crystal	space group	case	method	remark	electron work function [eV]	measured
(100)-oriented tetragonal CeRuSi3 surface	#107	slab thickness = 8.3 Å	DFT (r2SCAN)	-	4.12	-
Na	Im-3m	(111) surface, 9.6 Å film	hybrid DFT (HSE06)	doubtful: the k-mesh, or the interpolation on it, may be too coarse	2.50	Na (Im-3m): work function = 2.75 eV
(010)-oriented monoclinic LaCoC surface	#14	slab thickness = 12.5 Å	DFT (LDA)	-	2.80	-
(110)-oriented tetragonal RhAuCu2 surface	#123	slab thickness = 3.9 Å	DFT (LDA)	doubtful	5.38	-
(001)-oriented orthorhombic IrAg2Zn8 surface	#71	slab thickness = 11.4 Å	hybrid DFT (HSE06)	-	3.99	-
monoclinic ordered PtS0.5Te1.5	#12	two-dimensional (2D) nanosheet, 2-layer stack	rVV10	-	4.73	-
(11-20)-oriented trigonal Zn2InSb2 surface	#164	slab thickness = 8.6 Å	r2SCAN+SOC	-	4.74	-
(110)-oriented cubic HfFeIrGa surface	#216	slab thickness = 8.7 Å	DFT-PBEsol	-	4.45	-